First-principles data

Formula; Space group; System; Functional; Remark; Result; observed
PtS4Sn; P2/m, #10; -; PBE+D3(BJ); -; mean atomic volume 20.1 Å³ per atom; -
NiAs-type CrSb; -; under an applied pressure of 10 GPa; PBE; -; net magnetic moment μ 1.14 μB/atom; -
GeSi3; P2/m; -0.8% biaxial strain in the (100) plane; PBEsol; -; mean atomic volume 20.4 Å³ per atom; -
RuSn2; I4/mcm, #140; -; LDA; doubtful: it includes the strain energy of another functional's geometry; enthalpy of formation -0.18 eV per atom; -
c-BP; -; +0.75% equibiaxial strain in (001); GFN1-xTB (tight binding); -; "strain energy Es 1.411 meV atom⁻¹; mean in-plane stress (negative in compression) 2.490 GPa"; -
MgTe; F-43m; at 3 GPa; PBE; -; mean atomic volume 32.0 Å³ per atom; MgTe (P63mc) at ambient pressure: volume = 32.42 Å³/atom (diffraction)
zinc-blende CdSe; F-43m, #216; -; r2SCAN; -; calculated lowest direct bandgap 1.023 eV; band gap = 1.7 eV (zincblende, 300 K)
Ag2AuSn; Pmmn, #59; -; PET-OMat-S (machine-learned potential); -; "shear modulus (VRH average) 14.79 GPa; Hill-averaged Young's modulus 41.70 GPa"; -
BGa2Ni6; P-62m, #189; -; PBE; -; mean atomic volume 11.0 Å³ per atom; -
BiSbTe3; C2, #5; -; r2SCAN; -; electron effective mass 0.33 m₀; -
yavapaiite-type BaGeP2O8; C2/m; -; PBE; doubtful; orientationally averaged effective hole mass (harmonic average) 2.209 m₀; -
SiTi; Cmmm, #65; +0.5% [001] uniaxial strain; PBE; -; softest optical mode frequency at q = 0 (negative if unstable) 123.0 cm⁻¹; -
HgPbSe3Sr; P-6, #174; -; PBE; -; calculated band-gap energy 0.69 eV; -
C6GeSi5; P3m1, #156; -4.5% equibiaxial strain in (0001); SevenNet-l3i5 (machine-learned potential); -; mean atomic volume 10.0 Å³ per atom; -
BaMg2P2; P-3m1, #164; -; GW (G0W0 from LDA); -; calculated band-gap energy 1.95 eV; -
ordered Ge0.75Si0.25O2; C2/m, #12; -; PW91; doubtful: it includes the strain energy of another functional's geometry; energy relative to the P2/m ordering -2.825 meV atom⁻¹; -
Ru3Co; Pmm2; -; PBEsol; -; "density ρ 11.94 g/cm³; mean nearest-neighbour (NN) spacing 2.566 Å; a-axis length 2.659 Å; length of lattice vector b 4.153 Å; length of lattice vector c 4.560 Å; avg. NN distance at the Co site (12 neighbors) 2.604 Å"; -
Ba2O6TiZr; P4/mmm, #123; under an applied pressure of 4 GPa; CHGNet 0.3.0+D3(BJ) (machine-learned potential); -; mean atomic volume 13.7 Å³ per atom; -
ordered WSe0.75Te1.25; P3m1, #156; -; rev-vdW-DF2; -; "a-axis length 3.446 Å; length of lattice vector c 27.43 Å; density ρ 9.479 g/cm³; mean nearest-neighbour (NN) spacing 2.647 Å; shortest W–neighbor distance in the first coordination shell 2.567 Å; distance from tungsten to the furthest atom in its first coordination sphere 2.732 Å"; -
Mg3Ni8Pd; P-4m2, #115; -; SevenNet-l3i5 (machine-learned potential); -; "shear modulus (VRH average) 57.88 GPa; Hill-averaged Young's modulus 152.6 GPa; elastic constant C11 224.6 GPa; elastic constant C12 88.49 GPa; elastic constant C13 109.7 GPa; elastic constant C33 196.5 GPa"; -
BaSrZr2O6; Pmm2; +1.5% uniaxial strain along [001]; MACE-MPA-0 (machine-learned potential); -; "strain energy Es 1.755 meV atom⁻¹; uniaxial stress σ (positive in tension) 2.301 GPa"; -
Cu3In2AlO6; C2/m; -; CHGNet 0.3.0 (machine-learned potential); -; mean atomic volume 12.8 Å³ per atom; -
As9Ga3In2Sc3Y; P31m, #157; -; MACE-MPA-0 (machine-learned potential); -; "shear modulus (VRH average) 25.69 GPa; Hill-averaged Young's modulus 68.90 GPa; elastic constant C11 105.0 GPa; elastic constant C12 50.70 GPa; elastic constant C13 56.86 GPa; elastic constant C33 113.4 GPa"; -
TaNbO5; Pm; -1% uniaxial strain along [001]; MACE-MPA-0 (machine-learned potential); doubtful; "strain energy Es 0.724 meV atom⁻¹; uniaxial stress σ (positive in tension) -1.453 GPa"; -